DFT results

When CuS2Sc (P3m1) is measured, the volume is 18.40 Å³/atom (diffraction). Calculations on CuS₂Sc (space group P2/m, no. 10) with r²SCAN+rVV10 yield an average volume per atom of 17.9 Å³ per atom.

With HSE06, with the vacuum from r²SCAN+rVV10, we obtain for a (100) slab of AlGaS₃ (space group C2/m, no. 12) an IP (HSE06, most stable facet) of 6.58 eV and a depth of the HSE06 conduction band minimum below the vacuum level of 3.94 eV.

With VASP (PBE), we obtain for (111)-oriented silicon with 66.7% F and 33.3% N surface coverage at −1.2% strain a surface grafting energy of -0.233 eV per site, an ionization energy of 5.83 eV and a χ of 5.37 eV.

Calculations on Cl₂Nd₂O₇Ta₂ (space group C2/m, no. 12) with r²SCAN yield a density ρ of 7.22 g/cm³ and a formation energy with respect to competing phases of -17 meV atom⁻¹.

With r²SCAN, we obtain for CaLi₂O₄Si (space group I4̄2m, no. 121) a density ρ of 2.97 g/cm³, a formation energy with respect to competing phases of -19 meV atom⁻¹ and a cohesive energy (E_coh) of 5.57 eV atom⁻¹.

With r²SCAN, we obtain for a (311) slab of Ba₂O₆TaY (space group Fm3̄m, no. 225) a surface energy σ of 1.38 J m-2.

With r²SCAN, we obtain for defect chalcopyrite Al₂CdS₄ (space group I4̄, no. 82) a magnetic moment of 0.00 μB per atom.

Calculations on MgO₃Se (space group R3̄, no. 148) with HSE06+D3 yield a calculated VBM–CBM gap of 5.61 eV.

With r²SCAN+U, we obtain for a neutral vacant oxygen site in BaNiO₅Y₂ (space group Immm, no. 71) a change in net spin moment caused by a single vacancy of 0.00 μ_B.

With r²SCAN, we obtain for the (10-11) surface of NaF (space group P63/mmc) a surface energy σ of 0.61 J m-2.

Calculations on F₆ScTl (space group R3̄, no. 148) with r²SCAN yield an effective hole mass mh* along the direction of largest mass of 10.68 m0, a splitting between the top two valence bands at the VBM of 0.14 eV, a smallest vertical gap to the next band up among states near the conduction band edge of 3.17 eV and a smallest separation ΔE_min to the next band for near-edge hole states of 0.03 eV.

With r²SCAN, we obtain for RbBaBiF6 (space group Imm2) a calculated smallest direct band-gap energy Eg,dir of 5.81 eV.

With our DFT code (PBE-D3), we obtain for CH3SiHCl2 at 160 °C an oxide-surface transition-state energy of 0.46 eV, a reaction energy on oxide of -0.26 eV, a log10 of the selectivity toward oxide of -7.11 and a log10 hole-coating exposure (Pa·s) of 1.32.

With r²SCAN, we obtain for TiW₃ (space group Immm, no. 71) a density ρ of 15.71 g/cm³, a formation energy with respect to competing phases of 23 meV atom⁻¹, a cohesive energy (E_coh) of 7.20 eV atom⁻¹ and a DOS(EF) of 0.74 per eV per atom.

With r²SCAN+rVV10, with faces that a learned potential relaxed and DFT didn't, we obtain for LuYO2Cl2 (space group P4mm) (face: (0 0 1)) an E_f (5 nm NP, from slabs relaxed by MLIP, not DFT) of -3.358 eV atom⁻¹.

Calculations on a (112̄0) slab of BaPt₃Sr₂ (space group P6̄2m, no. 189) with r²SCAN+rVV10 yield a surface energy σ of 0.82 J m-2.

As measured, Al2BaO4 (P63) has an optical gap of 6.5 eV (roughly, at 10 K, by ultraviolet excitation spectroscopy, on a powder). With r²SCAN, we obtain for paraelectric Al₂BaO₄ a calculated smallest direct band-gap energy Eg,dir of 4.69 eV.

With r²SCAN, we obtain for AgBa₂Rh (space group Amm2, no. 38) a density ρ of 6.36 g/cm³, a cohesive energy (E_coh) of 3.30 eV atom⁻¹ and a DOS(EF) of 0.177 per eV per atom.

With HSE, we obtain for LiNbO3-type O₃PbZn (space group R3c, no. 161) a calculated VBM–CBM gap of 1.20 eV.

When Ni2ZrGa (Fm-3m) is measured, the band gap is 0 eV (a metal, no gap). Calculations on Heusler Ni2ZrGa (space group Fm-3m) with GGA-PBE yield a calculated VBM–CBM gap of 0.00 eV.

With r²SCAN+rVV10, we obtain for a (101) slab of Br₄Cs₂Pd (space group I4/mmm, no. 139) an ionisation energy of 5.61 eV.

With r²SCAN, we obtain for GaIr₂Pt₃ (space group C2/m, no. 12) a formation enthalpy of -0.10 eV atom⁻¹.

With band alignment in G0W0 (on r²SCAN's bands), we obtain for a (100) slab of GaLiS₄Sn (space group I4̄, no. 82) a quasiparticle ionisation energy (IE) from G_0W_0 of 8.15 eV and a G0W0 electron affinity of the most stable surface of 4.23 eV.

Calculations on ordered Cs₀.₅Li₀.₅H (space group Fd3̄m, no. 227) with r²SCAN yield a density ρ of 3.16 g/cm³, a formation energy with respect to competing phases of 41 meV atom⁻¹ and a cohesive energy (E_coh) of 2.06 eV atom⁻¹.

With r²SCAN, we obtain for Ti16N15 (space group P4/mmm) a magnetic moment of 0.00 μB per atom.

Experimentally, Al on GaP has a Schottky barrier for electrons of 1.06 eV (300 K, n-type; average where reported values spread). With our DFT code (LDA), we obtain for Al on GaP(110) a Schottky barrier to the conduction band of 1.92 eV, a log₁₀ of the areal density of midgap states of 14.25 per eV and cm² and a work of separation W_sep of 2.21 J m-2.

With VASP (PBE), we obtain for fluorine on the (111) silicon face of zinc-blende SiC with −1% applied strain a surface grafting energy of -1.13 eV per site, an ionization energy of 8.39 eV and a χ of 7.11 eV.

Calculations on perovskite F₃KMg with an optimally tuned hybrid yield a calculated VBM–CBM gap of 13.17 eV.

Calculations on K₂O₉Si₄ (space group P3̄, no. 147) with r²SCAN yield an area-averaged γ of the equilibrium crystal shape (ECS) of 0.53 J m-2, a Wulff area ratio A_{hkl}/A_total for the dominant form of 65 %, a flatness of the crystal's equilibrium form of 3.83, a Wulff shape elongation of 1, a sphericity Ψ of the equilibrium particle shape of 0.66 and a formation energy ΔEf for a 5 nm crystallite of -2.746 eV atom⁻¹.

Calculations on Lu₂Pt₃Zr₃ (space group Ama2, no. 40) with r²SCAN yield a density ρ of 12.19 g/cm³, a cohesive energy (E_coh) of 6.34 eV atom⁻¹ and a DOS(EF) of 1.032 per eV per atom.

With VASP (PBEsol with hybrid band edges), we obtain for ZnTe with 40% ZnSe, doped with 10^17.5 cm⁻³ N, grown at 500 °C with anion share 0 and 10^−1 bar of hydrogen, annealed at 450 °C a log10 of the p-type carrier density in 1/cm³ of 17.15, a solid solubility as log10(atoms/cm³) of 17.97 and a thermodynamic supersaturation of -0.0717 eV.

With r²SCAN, we obtain for Co2PtCu (space group P4/nmm) a formation enthalpy of -0.07 eV atom⁻¹.